crystal; symmetry; expt.; functional; remark; enthalpy of formation [eV atom⁻¹]
FeCu4Se4; I-42m; -; PBEsol; -; -0.16
zirconium titanate; I41md; ZrTiO4 (alloy, Pbcn): formation enthalpy = -2024 kJ/mol (298.15 K, oxide-melt solution calorimetry); PBEsol; -; -3.26
KO; Cmce; formation enthalpy = -494.1 kJ/mol for K2O2 (298.15 K); r²SCAN; -; -1.18
SiSbTe3; R-3; -; r2SCAN+rVV10; -; -0.14
Hf5Cr3Zn4N4; Cm; -; MACE-MPA-0 (machine-learned potential); doubtful: the cells may differ in a second way, such as a distortion that only some of them made, so their differences needn't come from the stated change; -0.70
InGa5Sb3As3; Pmm2; -; PBEsol+D3(BJ); doubtful: it includes the strain energy of another functional's geometry; -0.11
NbMo2; I4/mmm; -; PBEsol; -; -0.12
TlHBr2; I4/mcm; -; LDA; doubtful: it includes the strain energy of another functional's geometry; -0.74
TiIr; Cmcm; -; r2SCAN-L; doubtful: it includes the strain energy of another functional's geometry; -0.90
Hf4Ta4GaSi3; P2; -; PET-OMat-S (machine-learned potential); -; -0.54
ZrIrCu; Cmcm; -; LDA; doubtful: it includes the strain energy of another functional's geometry; -0.55
Zr3TiSe8; R-3m; -; rVV10; -; -1.23